Simulation summary

Within MACE-MPA-0 (machine-learned potential), V₂Ni₁₂Si₇ (P-3, trigonal) (remark: without LO-TO splitting) is found to have an ω_max(Γ) of 401 1/cm. Within HSE06, Ca₂MgNi₄Al₃ (P-4m2, tetragonal) (+1.6% [001] uniaxial strain) is found to have a calculated bandgap of 0.00 eV. Within LDA, pyrochlore Lu₂Os₂O₇ is found to have a N(E) within ~0.4 eV of E_F of 0.691 states/eV per atom, a spin polarization ratio near the Fermi energy of -7.59 % and a maximum atom-resolved spin moment of 0.267 μB. Within PBEsol+DMFT, ErTi2Ga4 (I4/mmm) (+0.5% biaxial strain in the (001) plane) is found to have a largest long-lived d-shell local moment in the paramagnetic state of 0.272 μB, an instantaneous d-shell moment (maximum over sites) of 1.657 μB and a mass enhancement m*/m of 1.185. Ca₆Cd₂N (Fm-3m, cubic) (biaxially strained by -0.5% in the (111) plane) was studied in HSE06, where its calculated bandgap equals 0.00 eV. Y₂Zr₂Rh₃ (R-3m, rhombohedral) was studied in PBEsol, where its volume equals 20.6 Å^3/atom. Pu₄BiN₃ (Pm-3m, cubic) was studied in PBEsol (remark: doubtful), where its maximum atom-resolved spin moment equals 4.629 μB. Within WC, Cu₄FeSi₂S₇ (C2, monoclinic) (remark: not the ground state) is found to have a total magnetic moment per atom of 0.29 μB/atom. Within HSE06, InGa₆As₇ (R3m, rhombohedral) (remark: doubtful: it includes the strain energy of another functional's geometry) is found to have a formation energy per atom of -0.44 eV/atom. Within r²SCAN0, In6GaSb7 (R3) is found to have a calculated bandgap of 1.11 eV. Within PBEsol, Cd₄HgS₄Te (Imm2, orthorhombic) (remark: without LO-TO splitting) is found to have an ω_max(Γ) of 272 1/cm. Within HSE06, FrAgSnCl2F4 (C2) is found to have a volume of 26.7 Å^3/atom. CmO₂ (Fm-3m, cubic) (biaxially strained by -0.5% in the (111) plane) was studied in r2SCAN, where its maximum atom-resolved spin moment equals 5.955 μB, its E_strained − E_unstrained equals 0.453 meV/atom and its avg. in-plane stress (+ = tension) equals -0.965 GPa. Within PBEsol+D3, Sr4CaSnS6 (C2/m) (remark: doubtful: it includes the strain energy of another functional's geometry) is found to have a formation energy per atom of -2.11 eV/atom. La₆SnPb₂ (Amm2, orthorhombic) was studied in r2SCAN, where its formation energy per atom equals -0.66 eV/atom. Within LAK, KNa₄Cl₅ (Immm, orthorhombic) (remark: doubtful: it includes the strain energy of another functional's geometry) is found to have a formation energy per atom of -2.17 eV/atom. Ru2Ir9Co (P4/mmm) (+2.4% biaxial strain in the (001) plane) was studied in r2SCAN (remark: doubtful), where its total magnetic moment per atom equals 0.19 μB/atom. Zn3Bi2S2Cl8 (C2/m) was studied in SevenNet-l3i5+D3(BJ) (machine-learned potential), where its volume equals 23.9 Å^3/atom. Within r2SCAN, CuY₂PSe₂ (I-4m2, tetragonal) is found to have a direction-averaged hole mass m_h (harmonic mean) of 1.125 m0. Within MS-B86bl, Pt₂Ag₅Au₅ (Pmmm, orthorhombic) (+2% axial strain along [010] at fixed cross-section) is found to have a N(E) within ~0.4 eV of E_F of 0.391 states/eV per atom. Within rev-vdW-DF2, Ag₂Bi₂ZrO₄Se₂ (I4/mmm, tetragonal) is found to have a volume of 16.6 Å^3/atom. Within r²SCAN+D3(BJ), SnZrS2Se2 (C2/m) is found to have a volume of 24.8 Å^3/atom. Within r2SCAN, AuSb₃O₆ (P2/m, monoclinic) (at p = 10 GPa) is found to have a volume of 13.6 Å^3/atom. Within HISS+SOC, In₄SiS₃ (Cmmm, orthorhombic) is found to have a calculated bandgap of 0.00 eV. Rb₆O₂ClBr (Cmmm, orthorhombic) was studied in MACE-MPA-0 (machine-learned potential) (remark: without LO-TO splitting), where its ω_max(Γ) equals 257 1/cm. Fr₂HfCl₆ (P-3m1, trigonal) was studied in r²SCAN+rVV10, where its calculated E_g (direct) equals 4.730 eV. KMoOsO₆ (P312, trigonal) (using the KCrOsO₆ cell parameters) was studied in r2SCAN, where its median optical transition energy equals 4.721 eV. Within LDA, Ni₅Ag₃ (Fmmm, orthorhombic) (-3.6% [100] uniaxial strain) is found to have a N(E) within ~0.2 eV of E_F of 1.515 states/eV per atom, a spin polarization ratio near the Fermi energy of -65.42 % and a maximum atom-resolved spin moment of 0.458 μB. TiSb₄ (Ibam, orthorhombic) (using the TiBi₄ cell parameters) was studied in r2SCAN, where its N(E) within ~0.4 eV of E_F equals 0.591 states/eV per atom. When unstrained InTe (Fm-3m) is measured, the volume is 29.22 Å³/atom (diffraction). tetragonal indium monotelluride (+2.4% [001] uniaxial strain) was studied in BEEF-vdW, where its volume equals 35.7 Å^3/atom. Within MACE-MPA-0 (machine-learned potential), Mg₂Y₂MnS₆ (C2/m, monoclinic) is found to have a formation energy per atom of -1.54 eV/atom. Within MS1, Mg₂Hg₃S₅ (I-4m2, tetragonal) is found to have a direction-averaged hole mass m_h (harmonic mean) of 0.379 m0.